DFT results

r2SCAN+U with independent particles and r2SCAN+U's gap, at long wavelengths run on Cu2CoB2O6 (P2_1/c, No. 14) finished: independent-particle birefringence Δn in the long-wavelength limit = 0.288, long-wavelength refractive index (IPA) = 2.00
r²SCAN run on ordered MgSe0.5S0.5 (R-3m, No. 166) finished: average volume per atom = 19.0 Å³/atom
Meep, on r2SCAN+rVV10 run on Hf2CSb (P6_3/mmc, No. 194) finished: photomask dense-line image contrast = 95.0 %, two-pitch best-focus delta of the mask = 6.4 nm
r²SCAN run on monoclinic LaTaO4 finished: average volume per atom = 13.7 Å³/atom; vs measured: volume 13.63 Å³/atom (diffraction)
r²SCAN run on Ba3In2O5F2 (I4/mmm) finished: ΔEf = -2.79 eV per atom
a learned potential, quasi-harmonic to first order, on a structure that the potential relaxed and DFT didn't run on Ni2Mn3O8 (C2/m, No. 12) finished: orientationally averaged coefficient of linear thermal expansion α at room temperature from a machine-learned interatomic potential = 6.7 10⁻⁶/K, average linear CTE (300–1000 K, MLIP) = 8.4 10⁻⁶/K, average Grüneisen parameter at room temperature from a machine-learning potential = 0.92, thermal pressure coefficient αK_T at room temperature (MLIP) = 2.76 MPa/K
r2SCAN+rVV10 run on (021) RbAuS3 surface (C2/c, No. 15) finished: γ_surf = 0.28 J m-2
r²SCAN run on SiP4O12 (Pbcn, No. 60) finished: average volume per atom = 12.9 Å³/atom
an optimally tuned hybrid (PBE-based, with a spin-orbit correction) run on AlSe (R3m, No. 160) finished: calculated Eg,dir − Eg,fund (OT hybrid functional) = 1.07 eV
r²SCAN run on Ti2In (I4/mmm, No. 139) finished: magnetic moment per atom = 0.00 μ_B/atom
Boltzmann equation in r2SCAN run on InV2O5 (Cmcm, No. 63) finished: coherence fraction κC/(κP + κC) at room temperature from r2SCAN BTE calculations = 10.76 %, r2SCAN average phonon linewidth-to-frequency ratio at room temperature = 3.5 %
r²SCAN run on C14 Laves phase Mg2Cu3Si finished: ρ = 5.29 g cm⁻³, formation energy ΔEcp relative to the most competing phases = -74 meV atom⁻¹, crystal binding energy relative to isolated atoms = 3.54 eV per atom, total DOS at the Fermi energy = 0.21 per eV per atom